Formula  Space group  System  experimental value  Theory  Remark  Computed band gap [eV]
NiPS₃  C2/m, #12  +0.5% biaxial strain in the (001) plane  unstrained NiPS3 (monoclinic layered, C2/m): band gap 1.8 eV (single crystal, spectroscopic ellipsometry)  rev-vdW-DF2  -  0.36
Ga₂AsBr  R3m, #160  -0.5% biaxial strain in the (0001) plane  -  PBE0@PBE  doubtful: the step to a band edge, which was taken from another method's bands, may not hold here  2.40
ordered In₀.₂₅Ga₀.₂₅Al₀.₅P  Cm, #8  -  -  LDA  -  1.32
TiWN₂  R-3m, #166  -  -  r2SCAN+rVV10  -  0.00